DFT results

At the PBE level, CuAu-ordered Ga0.5Al0.5N (biaxially strained by -1.5% in the (110) plane) (remark: without LO-TO splitting) shows a top zone-centre optical mode of 679 cm-1. When Fe3Sn (P63/mmc) is measured, the net moment is 1.7 μB/atom (at 2 K, by SQUID magnetometry, on a single crystal). According to PBE, Fe3Sn (Fm-3m) (antiferromagnetic order between adjacent (110) planes) has a magnetic moment of 0.00 μB/atom. At the MACE-MPA-0 (machine-learned potential) level, Cd3In2SnO8 (Cm) shows a bulk modulus of 117 GPa. According to PBE, Fe6BC (Pmc21) has a magnetic moment of 1.45 μB/atom. In the lab, WSi2 (hexagonal, P6222) shows a band gap of 0.4 eV (film, from temperature dependence of resistivity, resistivity versus temperature). At the PBEsol level, hexagonal WSi2 (remark: doubtful: so small a gap may close between the k-points) shows a calculated energy gap of 0.02 eV. According to PBE+U, Sr3CoRuO6 (C2/c) has a max. atomic spin moment ms of 2.720 Bohr magnetons. At the MACE-MPA-0 (machine-learned potential) level, tetragonal SrZrO3 shows an energy relative to the Imma phase of 7.22 meV/atom. According to r²SCAN, a 2D sheet of ordered InSe0.5S0.5 (+1.5% in-plane biaxial strain) (remark: doubtful) has an E_vac − E_CBM of 4.55 eV. Measurements on MnGe (P213) find an ordered moment of 1.83 μB (B20 cubic, for Mn, 10 K, neutron powder diffraction). At the SCAN level, B20 MnGe shows an average DOS within approximately ±0.2 eV of the Fermi level of 0.372 states/eV per atom, a spin polarisation in the vicinity of the Fermi level of -29.81 % and a max. atomic spin moment ms of 2.318 Bohr magnetons. At the PBEsol level, ZrSc3N4 (Pm-3m) shows an average DOS within approximately ±0.2 eV of the Fermi level of 0.144 states/eV per atom, a GH of 177.7 GPa, a Young's modulus (Voigt–Reuss–Hill average) of 424.5 GPa, a C11 of 485.7 GPa, a C12 of 104.6 GPa and a C44 of 169.6 GPa. Measurements on CaCo2P2 (I4/mmm) find a = 3.851, c = 9.555 Å (2 K, neutron powder diffraction). At the PBE level, CaCo2P2 (I4/mmm) shows a calculated density of 5.136 g/cm^3, an average nearest-neighbor distance ⟨dNN⟩ of 2.389 Å, a lattice constant a of 3.853 Å, a unit-cell edge length c of 9.578 Å and a mean distance d_avg of the 22 nearest atoms from the Ca site of 3.230 Å. According to LDA, CuAu-ordered InGaP2 (P-4m2) has a hole effective mass mh* harmonically averaged over directions of 0.159 m_e. According to LDA, Ge2SbAuTe5 (P3m1) (biaxially strained by -1% in the (0001) plane) has an average DOS within approximately ±0.2 eV of the Fermi level of 0.642 states/eV per atom. At the PBEsol level, Pb2SnTiO6 (R3m) shows a mean atomic volume of 13.0 A^3/atom. At the PET-OMAD-S (machine-learned potential) level, NiAuMg2 (P4/mmm) (remark: doubtful: it relaxed to a cell whose proportions differ from the given one's by over 8%) shows a mean atomic volume of 15.5 A^3/atom. According to PBE+U, HfV2SnO8 (I-42m) has an enthalpy of formation of -2.57 eV/atom.